{"formula": "Pd2 Sc2 Sn1", "sg": "P4/mbm", "xc": "r2SCAN meta-GGA", "density of states N(E) averaged over approximately E_F ± 0.2 eV [states/eV per atom]": 0.583}
{"formula": "Ge3 Se2 Sn1 Te2", "sg": "P4mm", "case": "uniaxial strain ε = +0.8% along [110]", "xc": "r2SCAN meta-GGA", "E(ε) − E(0) [meV/atom]": 0.624, "uniaxial stress (+ tensile, − compressive) [GPa]": 1.044}
{"formula": "Cu1 O2 Sr1", "sg": "Cmmm", "xc": "r2SCAN meta-GGA", "calculated E_gap [eV]": 0.00, "experimental value": "Cu1 O2 Sr1 (Cmcm): optical gap 1.42 eV (roughly, for light polarised along the Cu–O chains, at 300 K, by optical absorption and photoreflectance, on a single crystal)"}
{"formula": "Au2 Cd1 S2 Se2 Si1", "sg": "C2", "xc": "DFT (PBEsol)", "lowest zone-center optical phonon frequency (negative if imaginary) [cm-1]": 24.72}
{"formula": "C10H8Cl2F2N2Pt", "sg": "P-1", "case": "at 0.5 GPa", "xc": "HISS", "calculated lowest direct bandgap [eV]": 4.292}
{"formula": "Ba1 O6 Ru1 Sb1", "sg": "P312", "xc": "DFT-LDA", "atomic volume [Å³ per atom]": 14.8}
{"formula": "Al2Si2O7", "sg": "P21/m", "xc": "r2SCAN meta-GGA", "E_form [eV/atom]": -3.05, "experimental value": "Al2Si2O7 (metakaolinite): formation enthalpy -3341 kJ/mol (298 K)"}
{"formula": "Si6 Ta1 V2", "sg": "C222", "case": "(001) in-plane biaxial strain of +3%", "xc": "vdW-DF3-opt2", "atomic volume [Å³ per atom]": 14.1}